Computed values

1. titanium ditelluride in P63mc, No. 186: r2SCAN+rVV10 lattice constant a 3.778 Å, lattice constant c 13.58 Å, density 5.996 g/cm³, mean distance to the nearest neighbour 2.769 Å; vs expt.: TiTe2 (hexagonal, P-3m1): density = 6.34 g/cm³
2. Cs3Au2I in C2/m, No. 12, C2/m-ordered: DFT (PBEsol) energy of formation -0.65 eV/atom
3. Sn3S3Se2Te in P3m1, No. 156: MS1 (remark: doubtful: it includes the strain energy of another functional's geometry) energy of formation -0.28 eV/atom
4. AlGa2N3 in P-3m1: HSE06 hybrid DFT calculated smallest direct gap 3.055 eV; vs expt.: AlGa2N3 (alloy, P63mc): band gap = 4.09 eV (film, photoluminescence peak)
5. Al6N3PAs2 in P3m1, No. 156: r2SCAN meta-GGA calculated band gap 0.00 eV
6. TaP in I41md, +3% biaxial strain in the (100) plane: DFT (PBEsol) energy relative to the unstrained cell 27.81 meV/atom, mean in-plane stress, positive in tension 9.644 GPa
7. Al4Si3GeO14 in R-3m: MACE-MPA-0 (machine-learned potential) shear modulus (Hill average) 138.3 GPa, Young's modulus (Hill average) 348.0 GPa, elastic constant C11 502.9 GPa, elastic constant C12 228.7 GPa, elastic constant C13 137.0 GPa, elastic constant C33 281.2 GPa
8. Heusler FeCo2Ga, under an applied pressure of 6 GPa: r2SCAN meta-GGA bulk modulus 232 GPa
9. MgGa2SnN4 in Pmm2, No. 25, uniaxial strain ε = -1.2% along [010]: DD-RSH-CAM calculated smallest direct gap 1.914 eV
10. BaRh3Sn2 in P6/mmm, No. 191, ε_biax = -2% in the (11-20) plane: r2SCAN meta-GGA calculated band gap 0.00 eV
11. C5H12O4 in I-4, at 4 GPa: HSE06+D3 mean electron mass 0.77 m_e
12. CaCuAs in I41md, No. 109: PET-MAD-S 1.6 (machine-learned potential) shear modulus (Hill average) 35.62 GPa, Young's modulus (Hill average) 89.99 GPa, energy relative to the P63/mmc structure 62.38 meV/atom, Poisson's ratio (Hill average) 0.263, longitudinal speed of sound in a polycrystal 4.760 km/s, transverse speed of sound in a polycrystal 2.699 km/s
13. Cd4Bi2O in I4/mmm, No. 139, cell parameters taken from Ca4Bi2O: DFT (PBEsol) density of states within about 0.2 eV of the Fermi level 0.426 states/eV per atom
14. InGa3P3Sb in P3m1, No. 156: r2SCAN meta-GGA shear modulus (Hill average) 40.13 GPa, Young's modulus (Hill average) 101.0 GPa, elastic constant C11 124.9 GPa, elastic constant C12 48.15 GPa, elastic constant C13 31.01 GPa, elastic constant C33 159.2 GPa
15. MnVSe3 in P21/m, No. 11, ε_biax = +2.25% in the (001) plane: TM net moment 0.00 μB/atom
16. Sc3ZrRu4 in C2/m, No. 12: DFT (PBEsol) lowest optical phonon at the zone centre (negative if imaginary) 95.04 cm⁻¹
17. Pt4Ni3PdAu4Ga4 in I4mm, No. 107: r2SCAN meta-GGA energy of formation -0.31 eV/atom
18. MnFe3Te4 in P-42m, No. 111: PBEsol+DMFT largest lasting moment of a d shell in the paramagnet 3.048 μB, largest instantaneous moment of a d shell 3.352 μB
19. Ag2HgGeSe4 in Pmn21, No. 31, ε_biax = +1% in the (001) plane: N12 calculated band gap 0.00 eV
20. HfWZr2C4 in R-3m, No. 166: PET-MAD-S 1.6 (machine-learned potential) elastic constant C44 185.6 GPa, Poisson's ratio (Hill average) 0.224, longitudinal speed of sound in a polycrystal 6.620 km/s, transverse speed of sound in a polycrystal 3.950 km/s, elastic Debye temperature 566.5 K
21. Nb3Ga4 in Immm: DFT (PBEsol) density of states within about 0.2 eV of the Fermi level 0.445 states/eV per atom
22. NbVSi3C5 in P3m1: DFT (PBEsol) volume 11.2 Å³/atom
23. C4H20B4Cl2N2O6 in P-1, No. 2: HSE06+D3 (remark: doubtful: two programs disagree under rVV10) lattice constant a 5.270 Å, lattice constant c 9.128 Å, shortest distance from Cl to its first shell of neighbours 2.073 Å
24. ordered Bi2S0.5Te2.5 in Cm, No. 8: r2SCAN+D3(BJ) lattice constant a 20.89 Å, lattice constant b 4.332 Å, lattice constant c 7.489 Å, density 7.436 g/cm³, mean distance to the nearest neighbour 2.989 Å, β of the conventional cell 97.04 °
25. Cr2PtCu in P4/mmm: EV93 net moment 0.00 μB/atom
26. Nb8Mn in I4/mmm, No. 139: DFT (PBEsol) density of states within about 0.2 eV of the Fermi level 1.156 states/eV per atom
27. MgCd2Cl6 in C2/m: r2SCAN+rVV10 calculated smallest direct gap 4.539 eV
28. Rb2LiScH6 in Fm-3m, No. 225: r2SCAN meta-GGA lowest optical phonon at the zone centre (negative if imaginary) 93.09 cm⁻¹
29. KFeF6 in R-3, No. 148: DFT (PBEsol) net moment 0.38 μB/atom
30. Ag2AlInO4 in P2/m, No. 10: TASK calculated band gap 1.86 eV
31. V2Co in I4/mcm, No. 140: DFT (PBEsol) bulk modulus 225 GPa
32. LaAgO in P4/nmm, No. 129: HSE06 hybrid DFT calculated band gap 0.00 eV